First-principles data

With PBE, we obtain for BaO3Os (R-3m) a magnetization M of 0.00 μ_B/atom. Calculations on Bi2BrGdO4 (P4/mmm) with r2SCAN yield a V/N of 17.7 Å^3/atom. Experiment gives it a volume of 17.40 Å³/atom (diffraction). Calculations on CaRhSi3 (Cmmm) with r2SCAN yield an energy relative to competing phases of 63 meV atom⁻¹ and a density of states at the Fermi level of 0.38 per eV per atom. With r2SCAN, we obtain for C40 VSi2 (P6222) (no spin) a volumetric mass density of 4.75 g/cm^3, a cohesive energy Ec of 5.13 eV per atom and a density of states at the Fermi level of 0.63 per eV per atom. When VSi2 (CrSi2 type, P6222) is measured, the density is 4.71 g/cm³ (X-ray density). Calculations on As2Ce2Pt (P63/mmc) with r2SCAN yield a magnetization M of 0.00 μ_B/atom. Calculations on KCu2O2 (Cmcm) with r2SCAN yield a volumetric mass density of 4.65 g/cm^3, an energy relative to competing phases of -9 meV atom⁻¹ and a cohesive energy Ec of 3.83 eV per atom. Calculations on B2Ir2La (P4/nmm) with r2SCAN yield a formation energy of -0.56 eV per atom. Calculations on Al2BaZn6 (R-3m) with r2SCAN yield a volumetric mass density of 5.66 g/cm^3, an energy relative to competing phases of 96 meV atom⁻¹, a cohesive energy Ec of 2.15 eV per atom and a density of states at the Fermi level of 0.20 per eV per atom.